Calculated properties

TaTiCo (#46) by PBEsol -> calculated energy gap 0.00 eV
Zr4GeSi (I422), -3% biaxial strain in the (100) plane by PBEsol -> average volume per atom 18.4 Å³/atom
Nb4InC2Te (#187) by rSCAN -> calculated energy gap 0.00 eV
InBSb2 (P-4m2), -1% uniaxial strain along [100] by r²SCAN -> density of states N(E) averaged over approximately EF ± 0.2 eV 0.080 states/eV per atom, strain-induced change in total energy 0.720 meV per atom, tension-positive uniaxial stress -0.844 GPa
germanium(IV) sulfide (#58) by r²SCAN50 -> calculated energy gap 2.53 eV; vs lab value: GeS2 (amorphous): optical gap 3.15 eV
W5TaN6 (#156) by LDA -> density of states N(E) averaged over approximately EF ± 0.4 eV 0.649 states/eV per atom
Cu2ScAlSe4 (#121) by r²SCAN -> static dielectric constant 10.0
LuTaO4 (P2/c) by PET-MAD-S 1.6 (machine-learned potential) (remark: without LO-TO splitting) -> top zone-centre optical mode 793 1/cm
ordered Mg0.125Cd0.875S0.125Se0.875 (#156), -1.5% biaxial strain in the (0001) plane, other dimensions held by r²SCAN -> strain-induced change in total energy 4.748 meV per atom, mean in-plane stress σ∥ (positive = tensile) -1.867 GPa
HfSn2 (#140) by PET-MAD-S 1.6 (machine-learned potential) -> heat of formation -0.14 eV per atom
L10 AgPd, 1 + 1 superlattice by SG4 -> density of states N(E) averaged over approximately EF ± 0.4 eV 0.623 states/eV per atom
L10 NbIr, -0.8% biaxial strain in the (110) plane by HSE06 -> average volume per atom 15.5 Å³/atom; vs lab value: unstrained NbIr (P4/mmm): volume 15.68 Å³/atom (diffraction)
CrSbF6 (#148), +1.5% shear strain between [1-100] and [0001] by r²SCAN+rVV10 -> total magnetic moment per atom 0.38 Bohr magnetons per atom
W5Mo (#123), on the lattice of Nb5Mo by PET-MAD-S 1.6 (machine-learned potential) (remark: without LO-TO splitting) -> top zone-centre optical mode 201 1/cm
Rb3TeO3F3 (#146) by r²SCAN+D4 -> lowest Γ-point phonon frequency excluding acoustic modes (imaginary reported as negative) 48.71 1/cm, mean clamped-ion dielectric constant 2.403, mean long-wavelength refractive index 1.550, optical anisotropy Δn (ne − no) -0.013
C15 NbCr2 (Fd-3m) by PET-OMAD-S (machine-learned potential) -> bulk modulus B 178 GPa; vs lab value: bulk modulus 229.4 GPa (experiment quoted from Chu et al. 1995)